At the DFT-PBE level, orthorhombic Ga<sub>3</sub>AlAs<sub>4</sub> (space group Amm2, #38) (pressurized to 8 GPa) shows a calculated band gap of 1.13 eV. In the lab, Ga0.75Al0.25As (alloy, F-43m) shows a band gap of 1.81 eV (film, 300 K, direct, reflectivity).
At the TASK level, half-Heusler TiNiGe (space group F-43m) shows a direction-averaged hole mass m<sub>h</sub> (harmonic mean) of 0.731 m_0.
According to DFT-PBE, MnV2O6 (space group C2/m) has a direction-averaged hole mass m<sub>h</sub> (harmonic mean) of 2.554 m_0 and a largest on-site spin moment of 4.217 Bohr magnetons.
According to DFT-r2SCAN, tetragonal WMoGeSi<sub>3</sub> (space group P4mm, #99) (biaxially strained by -2% in the (001) plane) has an out-of-plane strain ε<sub>⊥</sub> for the (001) orientation of 0.806 %.
At the MACE-MPA-0+D3(BJ) (machine-learned potential) level, monoclinic SnPtS<sub>4</sub> (space group P2/m, #10) (biaxially strained by -2.25% in the (001) plane) shows a lowest zone-centre optic mode frequency (negative when imaginary) of 96.07 cm-1.
At the DFT-HSE06 level, a sheet of ZrSnTe4 (remark: doubtful: this k-mesh is coarse for a metal) shows a vacuum work function of 5.37 eV.
According to DFT-PBE, PbSb2O6 (space group P-31m) has a static dielectric constant of 17.5.
According to SCAN, CsCl-type InRh (space group Pm-3m, #221) has a N(E) within ~0.2 eV of E<sub>F</sub> of 0.527 states/eV per atom and a mean magnitude of the group velocity on the Fermi surface of 4.171 10⁵ m/s.
At the PET-OMAD-S (machine-learned potential) level, double perovskite Ba<sub>2</sub>YBiO<sub>6</sub> (space group Fm-3m, #225) shows an arithmetic mean of the Voigt and Reuss shear moduli of 69.06 GPa, a VRH Young's modulus of 174.2 GPa, an elastic constant C<sub>11</sub> of 244.5 GPa, an elastic constant C<sub>12</sub> of 60.37 GPa, an elastic constant C<sub>44</sub> of 56.88 GPa and a polycrystalline Poisson's ratio ν (Hill average) of 0.262.
At the DFT-PBEsol level, orthorhombic FeCoPdNi (space group Pmmm, #47) shows a longest Pd bond length in the first coordination shell of 2.573 angstrom.
According to DFT-PBEsol, SrSiSb (space group R3) has a ΔE<sub>f</sub> of -0.37 eV atom⁻¹.
At the DFT-PBEsol level, monoclinic HfZr<sub>3</sub>O<sub>8</sub> (space group Pm, #6) (biaxially strained by -1.2% in the (001) plane) shows an a-axis length of 5.313 angstrom, a unit-cell edge length b of 3.370 angstrom, a unit cell dimension c of 7.718 angstrom, a crystal density of 6.971 g/cm³, an average distance from each atom to its closest neighbor of 2.087 angstrom and a distance from zirconium to the closest atom in its first coordination shell of 2.052 angstrom.
According to DFT (LDA), trigonal In<sub>3</sub>Al<sub>3</sub>P<sub>2</sub>Sb<sub>4</sub> (space group P3m1, #156) (remark: doubtful: it includes the strain energy of another functional's geometry) has a ΔE<sub>f</sub> of -0.18 eV atom⁻¹.
According to MACE-MPA-0 (machine-learned potential), hexagonal CrAs (space group P6<sub>3</sub>/mmc, #194) has a volume of 16.5 Å³/atom. Experiment gives CrAs (Pnma) a volume of 15.57 Å³/atom (diffraction).
At the DFT-r2SCAN level, Mg2Zn2SeTe3 (space group Fmm2) (-1% uniaxial strain along [100]) shows a longest Zn bond length in the first coordination shell of 2.671 angstrom and an average lateral strain of 0.279 %.
At the PBE+D3(BJ) level, trigonal HfPtSe<sub>3</sub>Te (space group P3m1, #156) (biaxially strained by +2% in the (0001) plane) shows an out-of-plane strain ε<sub>⊥</sub> for the (0001) orientation of -1.766 %.
At the SCAN level, cubic In<sub>2</sub>SiF<sub>6</sub> (space group Fm-3m, #225) (remark: doubtful) shows a direction-averaged hole mass m<sub>h</sub> (harmonic mean) of 2.110 m_0.
According to DFT-PBEsol, tetragonal WP (space group I4<sub>1</sub>md, #109) has a volume of 14.3 Å³/atom. When WP (Pnma) is measured, the volume is 14.39 Å³/atom (diffraction).
At the DFT-PBEsol level, hexagonal PbSi<sub>2</sub>C<sub>3</sub> (space group P6<sub>3</sub>mc, #186) (under biaxial strain of +3% in the (11-20) plane, other dimensions fixed) shows an E<sub>strain</sub> of 28.61 meV/atom and an average in-plane normal stress (+ tensile, − compressive) of 11.36 GPa.
At the PBE+U level, KCoGeO4 (space group Pna21) shows a ΔE<sub>f</sub> of -1.84 eV atom⁻¹.
At the DFT-PBE level, hexagonal CaZrCo<sub>10</sub> (space group P6/mmm, #191) shows a net spin moment of 1.23 μ_B/atom.
At the PBE+D3(BJ) level, monoclinic SnZnO<sub>2</sub> (space group Pm, #6) (pressurized to 6 GPa) shows a volume of 13.6 Å³/atom.
At the MS2 level, monoclinic La<sub>2</sub>YAlO<sub>6</sub> (space group Pm, #6) shows a calculated band gap of 3.39 eV.
According to DFT-PBE, face-centered cubic Mg has a volume of 23.1 Å³/atom. Experimentally, Mg (P63/mmc) has a volume of 23.24 Å³/atom (diffraction).